When HfWO$_5$ in Pmn2$_1$ (-2.4% uniaxial strain along [100]) is calculated with GGA-PBE, the unit cell dimension a is 3.768 Å, the b-axis lattice constant is 3.951 Å, the lattice parameter c is 13.53 Å, the crystal density is 7.296 g cm⁻³, the mean NN distance is 1.901 Å and the minimum first-shell distance around W is 1.778 Å. We ran GGA-PBE on NbWMoSi$_6$ in I4mm and found that its unit cell dimension a is 3.239 Å, its lattice parameter c is 24.02 Å, its crystal density is 7.133 g cm⁻³ and its mean NN distance is 2.634 Å. We ran r²SCAN on ZrS$_2$ in Pca2$_1$ (at 7.5 GPa) and found that its unit cell dimension a is 6.347 Å, its b-axis lattice constant is 5.926 Å, its lattice parameter c is 6.002 Å, its crystal density is 4.571 g cm⁻³, its mean NN distance is 2.501 Å and its mean distance between the S site and its first-shell neighbors is 2.583 Å. When ZrS2 (hexagonal, P-3m1) at ambient pressure is measured, the density is 3.82 g/cm³ (298 K). We ran GGA-PBEsol on In$_2$GaAl$_3$N$_6$ in Cm (-2.4% uniaxial strain along [100]) and found that its unit cell dimension a is 11.72 Å, its b-axis lattice constant is 3.265 Å, its lattice parameter c is 7.783 Å, its crystal density is 5.348 g cm⁻³, its mean NN distance is 1.934 Å and its minimum first-shell distance around N is 1.887 Å. We ran GGA-PBEsol on Ni$_4$GeSi$_3$ in P2$_1$ (at 2 GPa) and found that its unit cell dimension a is 5.187 Å, its b-axis lattice constant is 5.571 Å, its lattice parameter c is 6.650 Å, its crystal density is 6.769 g cm⁻³, its mean NN distance is 2.273 Å and its minimum first-shell distance around Ge is 2.319 Å. When In$_2$Ga$_3$N$_2$As$_3$ in Imm2 (+0.5% uniaxial strain along [100]) is calculated with GGA-PBE, the unit cell dimension a is 3.899 Å, the b-axis lattice constant is 3.882 Å, the lattice parameter c is 26.84 Å, the crystal density is 5.653 g cm⁻³, the mean NN distance is 2.322 Å and the minimum first-shell distance around As is 2.439 Å. We ran r²SCAN on CdZn$_4$SeTe$_4$ in R$\bar{3}$m and found that its unit cell dimension a is 4.013 Å, its lattice parameter c is 50.36 Å, its crystal density is 6.832 g cm⁻³ and its mean NN distance is 2.828 Å. We ran r²SCAN on In$_3$GaN$_3$As in Pm and found that its unit cell dimension a is 6.101 Å, its b-axis lattice constant is 3.573 Å, its lattice parameter c is 6.304 Å, its crystal density is 6.419 g cm⁻³, its mean NN distance is 2.149 Å and its β (conventional cell) is 90.29 deg. We ran GGA-PBEsol on rock-salt GeTe in Fm$\bar{3}$m (at 2 GPa) and found that its unit cell dimension a is 5.832 Å, its crystal density is 6.705 g cm⁻³, its mean NN distance is 2.916 Å and its average Te-site bond length (6 nearest neighbors) is 2.916 Å. Experimentally, GeTe (cubic rock-salt, Fm-3m) at ambient pressure has a = 6 Å. Experimentally, GeTe (cubic, Fm-3m) at ambient pressure has a density of 6.16 g/cm³ (298 K). When WMoS$_4$ in P$\bar{6}$m2 is calculated with r2SCAN+D3(BJ), the unit cell dimension a is 3.169 Å, the lattice parameter c is 12.36 Å, the crystal density is 6.304 g cm⁻³ and the mean NN distance is 2.403 Å. We ran GGA-PBE on ferroselite (FeSe$_2$) (remark: doubtful) and found that its unit cell dimension a is 4.802 Å, its b-axis lattice constant is 5.775 Å, its lattice parameter c is 3.598 Å, its crystal density is 7.115 g cm⁻³, its mean NN distance is 2.367 Å and its minimum first-shell distance around Fe is 2.367 Å. In experiments on it, a = 4.789, b = 5.777, c = 3.579 Å (148 K, diffraction, on the paper's own axes) and the density is 7.134 g/cm³ (ferroselite, 298 K, X-ray cell volume). We ran r²SCAN on HfV$_5$CN$_5$ in P3m1 (-3.6% biaxial strain in the (0001) plane) and found that its unit cell dimension a is 2.745 Å, its lattice parameter c is 16.27 Å, its crystal density is 8.058 g cm⁻³, its mean NN distance is 2.057 Å, its minimum first-shell distance around V is 2.018 Å and its d$_{max}$ from V to its first coordination shell is 2.080 Å. When zinc-blende ZnS in F$\bar{4}$3m (+1% biaxial strain in the (111) plane) is calculated with GGA-PBEsol, the unit cell dimension a is 5.379 Å, the crystal density is 4.158 g cm⁻³, the mean NN distance is 2.322 Å, the minimum first-shell distance around Zn is 2.322 Å, the d$_{max}$ from Zn to its first coordination shell is 2.332 Å and the perpendicular strain ε$_⊥$ along the (111) normal is -0.596 %. Measurements on unstrained ZnS (zinc blende, F-43m) find a = 5.42 Å (300 K). Measurements on unstrained ZnS (α, cubic, F-43m) find a density of 4.09 g/cm³ (293 K). We ran GGA-PBEsol on TiSi$_2$O$_6$ in C222 (at 3 GPa) and found that its unit cell dimension a is 5.110 Å, its b-axis lattice constant is 9.318 Å, its lattice parameter c is 5.793 Å, its crystal density is 2.408 g cm⁻³, its mean NN distance is 1.634 Å and its average Ti-site bond length (4 nearest neighbors) is 1.790 Å. When InGa$_2$Al$_2$Sb$_5$ in R3m (-2% biaxial strain in the (0001) plane) is calculated with GGA-PBE, the unit cell dimension a is 4.369 Å, the lattice parameter c is 55.21 Å, the crystal density is 5.006 g cm⁻³, the mean NN distance is 2.690 Å, the minimum first-shell distance around Al is 2.682 Å and the d$_{max}$ from Al to its first coordination shell is 2.701 Å. When cubic ZnTe is calculated with GGA-PBE, the unit cell dimension a is 6.169 Å, the crystal density is 5.460 g cm⁻³ and the mean NN distance is 2.671 Å. Experimentally, it has a = 6.1 Å (300 K) and a density of 5.636 g/cm³ (zincblende).